Simulation summary

crystal & space group & system & method & result & lab value \\
\hline
monoclinic Na₈GdGa₆Ge₅O₂₄(CH₄)(BH₄) & P2 & - & a learned potential, harmonic, on a structure that the potential relaxed and DFT didn't & lowest optical phonon at Γ (negative if imaginary) by a learned potential 43 cm⁻¹; highest phonon at Γ without the LO shift by a learned potential 3111 cm⁻¹; lowest phonon among the waves that double the cell (negative if imaginary) by a learned potential 33 cm⁻¹; most imaginary phonon (negative, or 0 if there is none) by a learned potential 0 cm⁻¹; top of the phonon spectrum by a learned potential 3111 cm⁻¹; mean phonon frequency by a learned potential 524 cm⁻¹ & - \\
hexagonal Sc₂O₂Se & P6₃/mmc & - & r2SCAN+rVV10 & volume 14.2 Å³/atom & - \\
hexagonal Co₂Mn₃As₅ & P6₃/mmc & pH: 7 & a Pourbaix diagram (r2SCAN, with tabulated energies of ions and oxides) & driving force to decompose in water at pH 7 and 0 V 0.42 eV per atom; share of its atoms other than O and H that dissolve or leave as gas at pH 7 and 0 V 30 %; volume of the solids with oxygen that it turns into at pH 7 and 0 V, over its own 0.0 & - \\
zinc-blende indium arsenide & F4̄3m & - & QSGW & least direct gap by QSGW 0.54 eV & band gap 0.36 eV (zinc blende) \\